1. rutile titanium(IV) oxide in P4_2/mnm: DFT-r2SCAN (remark: doubtful: it includes the strain energy of another functional's geometry) formation energy -3.32 eV atom⁻¹ [experiment: formation enthalpy -943.9 kJ/mol (298 K, CODATA review of thermochemical data)]
2. IrNi3Cu2Al4 in P3m1: DFT-PBEsol formation energy -0.37 eV atom⁻¹
3. Ga3AsSb2 in Imm2: DFT-PBEsol formation energy -0.17 eV atom⁻¹
4. AlZr2C MAX phase in P6_3/mmc: DFT-r2SCAN formation energy -0.78 eV atom⁻¹
5. Nb3TaP4 in C2/m: DFT-r2SCAN formation energy -0.66 eV atom⁻¹
6. NiCdSeTe in R3m: PET-OMat-S (machine-learned potential) formation energy -0.15 eV atom⁻¹
7. ZrSrCO in P3m1: SCAN (remark: doubtful: it includes the strain energy of another functional's geometry) formation energy -1.65 eV atom⁻¹
8. AlYSc2O6 in R3: DFT-PBEsol (remark: doubtful: it includes the strain energy of another functional's geometry) formation energy -3.47 eV atom⁻¹
9. ZrTiSr2O6 in Fm-3m: DFT-PBEsol formation energy -3.32 eV atom⁻¹
10. Co2YPrSi2 in P6_3/mmc: DFT-PBE formation energy -0.58 eV atom⁻¹
11. Mo3WS8 in Pmm2: DFT (LDA) (remark: doubtful: it includes the strain energy of another functional's geometry) formation energy -1.08 eV atom⁻¹
12. PdTa in P4/nmm: DFT-PBE formation energy -0.36 eV atom⁻¹